Computed values

In the lab, SnSe (orthorhombic (GeS-type, Pnma)) shows an ionisation energy of 4.92 eV ((100) face, XPS secondary cut-off). According to HSE06@PBE, a free-standing 2D crystal of orthorhombic tin(II) selenide (#62) (2L) has an ionization potential of 4.7 eV.

At the HSE06@PBE level, a free-standing 2D crystal of ordered Sn0.5Ge0.5Se (#11) (2L) shows an ionization potential of 4.9 eV.

At the PBE level, the (0001) surface of GaAlO3 (R-3) (17.7 Å film) shows an ionization potential of 6.7 eV.

At the PBEsol level, the (001) surface of rutile-type zirconium oxide (8.1 Å thick film) shows an ionization potential of 5.2 eV.

At the AM05 level, the (010) surface of Cd3SSeTe (#8) (4.3 Å thick film) shows an ionization potential of 5.7 eV.

At the HSE06@PBE level, the (10-10) surface of wurtzite Si0.5Ge0.5 (#186) (16.9 Å slab, dangling bonds saturated with H) shows an ionization potential of 4.6 eV.

At the PBE level, the (010) surface of InAlO3 (#9) (9.2 Å thick film) shows an ionization potential of 6.6 eV.

According to PBE, the (10-11) surface of ordered Hf0.2Zr0.8Se2 (#166) (8.5 Å thick film) has an ionization potential of 5.5 eV.

When Bi2O2Se (I4/mmm) is measured, the ionisation energy is 5.1 eV (n-type, valence band level). At the PBE+D4 level, the (101) surface of Bi2O2Se (I4/mmm) (11.2 Å film) shows an ionization potential of 4.6 eV.

At the HSE06@PBE level, the (11-20) surface of zinc silicon nitride (#160) (9.2 Å thick film) shows an ionization potential of 6.4 eV.

At the PBE level, the (11-20) surface of ScGaAlN3 (#156) (9.7 Å thick film) shows an ionization potential of 4.5 eV.

As measured, SnS (Pnma) has an ionisation energy of 4.71 eV (single crystal, 300 K, XPS). At the rVV10 level, a sheet of α-SnS (Pnma) (2 layers) shows an ionization potential of 4.7 eV.